{"compound": "orthorhombic Cu2BaSe2", "system": "+2.4% biaxial strain in (001), no Poisson relaxation", "method": "M06-HF", "calculated minimum direct band gap [eV]": 6.969, "expt.": "unstrained Cu2BaSe2 (Pnma): band gap = 1.63 eV (diffuse reflectance)"}
{"compound": "TaScBa2O6", "space_group": "P4/mmm, #123", "method": "hybrid DFT (HSE06)", "calculated minimum direct band gap [eV]": 2.531, "expt.": "TaScBa2O6 (Fm-3m): band gap = 4.66 eV (powder, diffuse reflectance)"}
{"compound": "MoZrGe4", "space_group": "F222, #22", "method": "DFT (r2SCAN)", "volume per atom [A^3/atom]": 16.7}
{"compound": "Y3AlO6", "space_group": "Cmc21", "system": "at 9 GPa", "method": "DFT (r2SCAN)", "enthalpy relative to the R3 phase [meV atom⁻¹]": -101.8}
{"compound": "InZnI3", "space_group": "C2/m", "method": "r²SCAN+rVV10", "average Zn-site bond length (4 nearest neighbors) [Å]": 2.620}
{"compound": "Bi2CoZr3Hf3", "space_group": "P-62m, #189", "system": "ε_biax = -1% in the (0001) plane", "method": "DFT (PBEsol)", "density of electronic states g(E) within roughly 0.2 eV on either side of the Fermi level [states/eV per atom]": 0.799, "strain energy [meV atom⁻¹]": 3.095, "mean in-plane stress σ∥ (positive = tensile) [GPa]": -2.202}
{"compound": "AlCoBa2", "space_group": "R3m, #160", "method": "DFT (PBEsol)", "remark": "doubtful", "polycrystalline transverse sound velocity [km s⁻¹]": 0.889, "Debye temperature ΘD from the average sound velocity [K]": 92.99}
{"compound": "VCa2O4", "space_group": "I4/mmm, #139", "method": "DFT (r2SCAN)", "magnetic moment per atom [μ_B/atom]": 0.14}
{"compound": "GaBa2Se", "space_group": "Cmcm, #63", "method": "PET-MAD-S 1.6 (machine-learned potential)", "GH [GPa]": 17.36, "Hill Young's modulus EH [GPa]": 43.85, "Hill-averaged Poisson ratio": 0.263, "polycrystalline longitudinal sound velocity [km s⁻¹]": 3.352, "polycrystalline transverse sound velocity [km s⁻¹]": 1.902, "Debye temperature ΘD from the average sound velocity [K]": 189.6}
{"compound": "AuCl3", "space_group": "P21/c", "system": "+1.5% biaxial strain in the (001) plane", "method": "HSE06+D3(BJ)", "calculated energy band gap [eV]": 2.37}
{"compound": "NiPtRu2N", "space_group": "P4/mmm, #123", "system": "under 10 GPa pressure", "method": "DFT (r2SCAN)", "density of electronic states g(E) within roughly 0.2 eV on either side of the Fermi level [states/eV per atom]": 1.151, "GH [GPa]": 117.0, "Hill Young's modulus EH [GPa]": 314.0, "elastic tensor component C11 [GPa]": 573.5, "elastic tensor component C12 [GPa]": 237.4, "elastic tensor component C13 [GPa]": 231.5}
{"compound": "Al4Co5Ti3", "space_group": "Pmm2, #25", "method": "PET-OMat-S (machine-learned potential)", "remark": "without LO-TO splitting", "highest Γ-point phonon frequency [cm^-1]": 422}
{"compound": "C2H6Hg2O6S2", "space_group": "C2/c, #15", "system": "under 6 GPa pressure", "method": "r²SCAN+D4", "CBM effective mass [m_0]": 0.71}
{"compound": "In4Sc5Ge", "space_group": "P4/mmm, #123", "system": "ε_biax = -1.5% in the (110) plane", "method": "DFT (PBEsol)", "density of electronic states g(E) within roughly 0.2 eV on either side of the Fermi level [states/eV per atom]": 1.058, "strain energy [meV atom⁻¹]": 3.963, "mean in-plane stress σ∥ (positive = tensile) [GPa]": -2.145}
{"compound": "C4H12Br4FeAs", "space_group": "F-43m", "method": "rVV10", "CBM effective mass [m_0]": 8.38}
{"compound": "Pb5GaMn6Zr", "space_group": "P-6m2, #187", "method": "DFT (r2SCAN)", "remark": "not the ground state", "compression modulus [GPa]": 59}
{"compound": "Ni3Nb", "space_group": "P21/m, #11", "method": "SevenNet-0 (machine-learned potential)", "ΔHf [eV atom⁻¹]": -0.29, "expt.": "Ni3Nb (Pmmn): formation enthalpy = -127.2 kJ/mol (powder, calorimetry)"}
{"compound": "OsMn3Y2Si4", "space_group": "P-4m2, #115", "method": "DFT (PBEsol)", "crystallographic density Dx [g/cc]": 6.906, "mean nearest-neighbour distance [Å]": 2.488, "lattice parameter a [Å]": 3.901, "length of lattice vector c [Å]": 10.19, "average Os-site bond length (4 nearest neighbors) [Å]": 2.372}
{"compound": "carbon diselenide (CSe2)", "space_group": "Pa-3, #205", "system": "under 0.5 GPa pressure", "method": "r²SCAN+rVV10", "volume per atom [A^3/atom]": 27.8}
{"compound": "Pb2ZnCa4", "space_group": "R-3m, #166", "system": "lattice fixed to that of Ca4HgPb2", "method": "PET-MAD-S 1.6 (machine-learned potential)", "GH [GPa]": 22.97, "Hill Young's modulus EH [GPa]": 54.30, "elastic tensor component C11 [GPa]": 59.35, "elastic tensor component C12 [GPa]": 13.28, "elastic tensor component C13 [GPa]": 12.57, "elastic tensor component C33 [GPa]": 60.58}
{"compound": "VSrF6", "space_group": "R-3m, #166", "system": "without spin polarization", "method": "DFT (PBEsol)", "volume per atom [A^3/atom]": 12.6}
{"compound": "NiVBaP2", "space_group": "I-4m2, #119", "system": "ε_biax = -1% in the (001) plane", "method": "DFT (PBEsol)", "volume per atom [A^3/atom]": 18.5}
{"compound": "chalcopyrite InAuSe2", "system": "lattice fixed to that of AgInSe2", "method": "DFT (PBEsol)", "mean nearest-neighbour distance [Å]": 2.596, "average Au-site bond length (4 nearest neighbors) [Å]": 2.584}
{"compound": "GaInCu4Fe2", "space_group": "P4/mmm, #123", "method": "DFT (PBEsol)", "magnetic moment per atom [μ_B/atom]": 0.63}
{"compound": "Ni5S", "space_group": "C2/m, #12", "method": "DFT (r2SCAN)", "volume per atom [A^3/atom]": 10.7}
{"compound": "Ba2Ca2AsBiS", "space_group": "I4mm, #107", "system": "lattice fixed to that of Ba2Ca2SbBiS", "method": "DFT (r2SCAN)", "hole eff. mass (directional harmonic avg.) [m_0]": 0.306}
{"compound": "KRbP6", "space_group": "P4/mcc, #124", "method": "DFT (PBEsol)", "ΔE vs. I422 order [meV atom⁻¹]": -2.054}
{"compound": "Al2Fe3Si", "space_group": "P-3m1, #164", "method": "DFT (LDA)", "density of electronic states g(E) within roughly 0.2 eV on either side of the Fermi level [states/eV per atom]": 0.898, "spin polarisation in the vicinity of the Fermi level [%]": -37.95, "highest spin magnetic moment among all atomic sites [Bohr magnetons]": 0.390}
{"compound": "BiTi", "space_group": "P63/mmc, #194", "system": "starting prototype: NiAs", "method": "DFT (r2SCAN)", "calculated energy band gap [eV]": 0.00}
{"compound": "B4SbAsP2", "space_group": "Pm, #6", "method": "DFT (r2SCAN)", "CBM effective mass [m_0]": 0.31}
{"compound": "NiTa3Nb2Ru6", "space_group": "P4mm", "method": "DFT (PBEsol)", "density of electronic states g(E) within roughly 0.4 eV on either side of the Fermi level [states/eV per atom]": 1.012, "GH [GPa]": 64.06, "Hill Young's modulus EH [GPa]": 177.2, "elastic tensor component C11 [GPa]": 329.2, "elastic tensor component C12 [GPa]": 233.7, "elastic tensor component C13 [GPa]": 229.0}
{"compound": "AlAu6Y2", "space_group": "C2/m, #12", "method": "DFT (PBEsol)", "remark": "doubtful: it relaxed to a cell whose proportions differ from the given one's by over 8%", "volume per atom [A^3/atom]": 19.5}